We ran DFT-PBEsol on Ga5InN6 in P2/m and found that its average of the 6 shortest interatomic distances from the Ga site is 2.136 Å.

When SnSiO4 in F-43m, no. 216 is calculated with MACE-MPA-0+D3(BJ) (machine-learned potential), the G_VRH is 24.69 GPa, the Young's modulus (Voigt–Reuss–Hill average) is 68.58 GPa, the C11 is 118.5 GPa, the C12 is 95.20 GPa, the C44 is 40.62 GPa and the Poisson's ratio (Voigt–Reuss–Hill average) is 0.389.

When NbLiNCl in P-6m2, no. 187 (at a pressure of 6 GPa) is calculated with DFT-PBEsol, the lattice constant a is 2.994 Å, the cell length c is 12.52 Å, the density is 5.102 g cm⁻³, the average distance from each atom to its closest neighbor is 2.275 Å, the d_min(Nb–first shell) is 2.147 Å and the longest Nb–neighbour distance in the first coordination sphere is 2.543 Å.

When Al4GaAs5 in R3m, no. 160 (under uniaxial strain of +2.4% in the [0001] direction) is calculated with DFT (LDA), the mean atomic volume is 22.6 Å^3/atom.

We ran DFT-PBE on a 2D sheet of SnHfTe4 and found that its average distance from each atom to its closest neighbor is 2.912 Å, its vertical distance between the top and bottom atoms is 3.551 Å, its lattice constant a is 3.985 Å, its unit-cell parameter b is 7.255 Å and its average of the 3 shortest interatomic distances from the Te site is 2.952 Å.

We ran DFT (LDA) on SnHgPb4S6 in P-3m1, no. 164 (remark: doubtful: it includes the strain energy of another functional's geometry) and found that its E_form is -0.68 eV atom⁻¹.

When a 2D sheet of MoWS4 (uniaxially strained in-plane by +3%, normal to a shortest lattice vector) is calculated with PW91, the theoretical Eg^dir is 1.690 eV.

We ran DFT-PBEsol on CrCaO3 in Pm-3m, no. 221 (at a pressure of 2.5 GPa) and found that its lattice constant a is 3.714 Å, its density is 4.540 g cm⁻³, its average distance from each atom to its closest neighbor is 2.011 Å and its average of the 6 shortest interatomic distances from the Cr site is 1.857 Å.

When FeLiF4 in Cmmm, no. 65 is calculated with DFT-PBE (remark: not the ground state), the E_form is -2.42 eV atom⁻¹.

When rock-salt ZrN in Fm-3m is calculated with DFT-PBE, the mean atomic volume is 12.1 Å^3/atom. Measurements on it find a volume of 11.99 Å³/atom (diffraction).

We ran PBEsol+D3 on LiZnN in F-43m and found that its compression modulus is 105 GPa.

We ran revPBE on VHf2C3 in P-3m1, no. 164 and found that its density of electronic states g(E) within roughly 0.2 eV on either side of the Fermi level is 0.380 states/eV per atom.